| Formula | Space group | Functional | Remark | net magnetization [μB/atom] | measured |
|---|---|---|---|---|---|
| wurtzite GaN | - | r²SCAN+rVV10 | - | 0.00 | - |
| tetragonal Ag₂BeSnS₄ | I-42m, tetragonal | r²SCAN+rVV10 | - | 0.00 | - |
| orthorhombic Li₄SiS₄ | Cmcm, orthorhombic | r²SCAN+rVV10 | - | 0.00 | - |
| monoclinic Sr₈Hf₇TiN₁₆ | C2/m, monoclinic | r²SCANh | - | 0.00 | - |
| Cu8Hg3AuGe4Te8S8 | Cm | DFT (r2SCAN) | - | 0.00 | - |
| orthorhombic NdMnSi₂ | Cmcm, orthorhombic | r²SCAN+rVV10 | 4f moments left out | 0.00 | saturation moment per atom = 1.025 μB (powder, 4.2 K, magnetisation extrapolated to infinite field) |
| cubic V₈C₇ | P4₃32, cubic | DFT (r2SCAN) | - | 0.00 | - |
| rhombohedral In₃Se₄ | R-3m, rhombohedral | r²SCAN+rVV10 | - | 0.00 | - |
| Ga2GeS | I-42d | r²SCAN+rVV10 | - | 0.00 | - |
| hexagonal TbMgGa | P-62m, hexagonal | r²SCAN+rVV10 | 4f moments left out | 0.00 | - |
| tetragonal Mg₃ZnTe₄ | P-4m2, tetragonal | r²SCAN+rVV10 | - | 0.00 | - |
| rhombohedral Al₂S₃ | R-3c, rhombohedral | r²SCAN+rVV10 | - | 0.00 | - |
| rhombohedral VCo₂Ni | R-3m, rhombohedral | DFT (r2SCAN) | - | 0.28 | - |
| Y4As3 | I-43d | r²SCAN+D4 | the magnetic order is undecided | 0.29 | - |
| monoclinic La₂Co | C2/m, monoclinic | r²SCAN+rVV10 | - | 0.00 | - |
| B1 CdS | - | r²SCAN+rVV10 | - | 0.00 | - |
| Ruddlesden-Popper Sr₂TiO₄ | I4/mmm, tetragonal | r²SCAN+U | - | 0.00 | - |
| hexagonal Pt₃B | P6₃22, hexagonal | DFT (r2SCAN) | - | 0.00 | - |
| Y4C7 | P21/c | r²SCANh | - | 0.00 | - |
| rhombohedral Bi₄Te₃S₃ | R3m, rhombohedral | rev-vdW-DF2 | - | 0.00 | - |
| Ag2CuSbS4 | I-42m | r²SCANh | - | 0.00 | - |
| monoclinic Rb₂ZnGeTe₄ | C2/c, monoclinic | hybrid DFT (HSE06) | - | 0.00 | - |
| orthorhombic BaBe₂Si₂O₇ | Pmn2₁, orthorhombic | r²SCAN0 | - | 0.00 | - |
| trigonal InGaTe | P3m1, trigonal | r²SCAN+rVV10 | - | 0.00 | - |
| thiogallate-type CdAl₂Se₄ | - | r²SCAN+rVV10 | - | 0.00 | - |
| cubic Sr₂AuSb | Fm-3m, cubic | DFT (r2SCAN) | - | 0.00 | - |
| rhombohedral Na₃LuF₆ | R3, rhombohedral | DFT (r2SCAN) | - | 0.00 | - |
| tetragonal Ti₄Co₄Ge₇ | I4/mmm, tetragonal | DFT-PBEsol | - | 0.00 | - |
| orthorhombic ScSe₃ | Cmcm, orthorhombic | r²SCAN+D4 | - | 0.00 | - |
| monoclinic Ge₂SiAs₃ | C2/m, monoclinic | DFT (r2SCAN) | - | 0.00 | - |
| orthorhombic CdV₂O₆ | Pnma, orthorhombic | DFT (r2SCAN) | - | 0.00 | - |
| trigonal ThRh₃Zn₂ | P-3m1, trigonal | DFT (r2SCAN) | - | 0.00 | - |